First-principles data

1. orthorhombic NiPdGe₂ (Pmn2₁): PBE density of states within about 0.2 eV of the Fermi level 0.281 states/eV per atom
2. Sr2PbO4-type Cd₂SnO₄, (010) surface plane, 15.2 Å film: PBE surface energy 0.77 J/m²
3. rutile WO2 (P42/mnm), (100) surface, 10.0 Å film: WC density of states within about 0.2 eV of the Fermi level 0.324 states/eV per atom
4. Sc4AlRu3 (Im-3m): PET-OMat-S (machine-learned potential) transverse speed of sound in a polycrystal 3.061 km/s, elastic Debye temperature 394.7 K
5. tetragonal Sc₂BiO₄Br (P4/mmm): PBE bulk modulus 93 GPa
6. orthorhombic MgZn₂O₃ (Imm2), (010) surface plane, 4.9 Å film: PBE electron affinity 4.01 eV
7. trigonal Cd₂PI (P3m1), (112̄0) surface plane, 8.7 Å film: PBEsol ionization potential 5.30 eV
8. rhombohedral Li₄TaNb₃O₁₂ (R3): LDA hole mass (harmonic mean over directions) 2.181 m_e
9. orthorhombic PtPdGe₂ (Pmn2₁), (100) surface plane, 7.3 Å film: PBEsol surface energy 1.39 J/m²
10. FeSi-type RuSi (P2₁3), (001) surface plane, 11.8 Å film: r²SCAN+D3(BJ)-ATM work function 4.63 eV
11. face-centered cubic Au, (001) surface plane, 10.2 Å film: EAM (force field) surface energy 1.30 J/m² [experiment: Au (Fm-3m): mean surface energy 1.4 J/m² (solid-vapor)]
12. CuAuSn (I4/mmm): WC density of states within about 0.2 eV of the Fermi level 0.310 states/eV per atom
13. alpha-GeSe, 2D sheet, 4 layers: SCAN ionization potential 4.72 eV [experiment: GeSe (orthorhombic (GeS-type, Pnma)): ionisation energy 5.47 eV (photoemission)]
14. trigonal TaGeSi (P3₂12), (0001) surface plane, 6.6 Å film: PET-OMAD-S (machine-learned potential) surface energy 2.01 J/m²
15. tetragonal RuCuAg (I4mm): PBEsol lattice constant a 2.621 Å, lattice constant c 12.05 Å, density 10.93 g/cm³, mean distance to the nearest neighbour 2.613 Å, shortest distance between two atoms 2.610 Å
16. orthorhombic GeSiO₄ (Pmn2₁), (100) surface plane, 6.9 Å film: LDA mean distance to the nearest neighbour 1.748 Å, distance between the film's outermost nuclei 6.056 Å, shortest distance between two atoms 1.640 Å
17. TiMoS2Te2 (P3m1): PBE+D3(BJ) density of states within about 0.4 eV of the Fermi level 0.445 states/eV per atom
18. cotunnite-type BaH₂, (001) surface plane, 3.9 Å film: PBEsol+D3(BJ) electron affinity 1.21 eV
19. trigonal MoSeS (P3̄m1), Bi_Mo (next to 6 S), 8.33% Bi: PBE+D3(BJ) lattice constant a 3.281 Å, lattice constant c 24.59 Å, mean distance from the doped site to its 6 nearest neighbours 2.717 Å, change in volume per atom 3.514 %
20. tetragonal K₂RbCl₃ (I4/mmm), S_Cl (next to 2 K and 4 Rb), 1 in 15: LDA net spin moment of the cell 1 μB, largest spin moment on one atom 0.439 μB
21. trigonal K₂PdC₂ (P3̄m1), (112̄0) surface plane, 10.4 Å film: PBE electron affinity 1.47 eV
22. orthorhombic FeB (Cmcm), (001) surface plane, 5.9 Å film: PBEsol density of states within about 0.2 eV of the Fermi level 0.802 states/eV per atom, spin polarisation near the Fermi level -52.61 %, largest spin moment on one atom 1.690 μB
23. orthorhombic WMo₂Si₆ (C222), (001) surface plane, 6.6 Å film: PBE surface energy 2.00 J/m²
24. WC-type NbN (P6̄m2), (112̄0) surface plane, 5.9 Å film: PBEsol surface energy 3.17 J/m²
25. Mg₃Sn, slab model of the (0001) surface, about 10 Å thick, with Zn for the outermost Mg: PBEsol (remark: doubtful) density of states within about 0.2 eV of the Fermi level 0.463 states/eV per atom
26. tetragonal MgHf₂N₃I (P4/mmm), Zn_Mg, 1 in 4: PBE (remark: doubtful) density of states within about 0.4 eV of the Fermi level 0.216 states/eV per atom
27. beta-LiAsSe₂, (010) surface plane, 10.8 Å film: revPBE+D3(BJ) calculated band gap 0.82 eV [experiment: bulk LiAsSe2 (Cc): band gap 1.06 eV (powder)]
28. Co2PdNi (Pmmm), (110) surface, 4.2 Å film: PBEsol work function 5.16 eV
29. hcp Cd (P63/mmc), (10-10) surface, 7.6 Å film: PBEsol density of states within about 0.4 eV of the Fermi level 0.370 states/eV per atom
30. CuSnAs2 (I-42d), (110) surface, 8.2 Å film: r2SCAN (remark: doubtful: it includes the strain energy of another functional's geometry) surface energy 0.67 J/m²
31. InAlPAs (Pm), (010) surface, 18.4 Å film: PBE0@PBE calculated band gap 2.25 eV
32. trigonal SrGa₂H₂ (P3̄m1), Ta_Sr, 1 in 8: MACE-MPA-0 (machine-learned potential) substitution energy 4.67 eV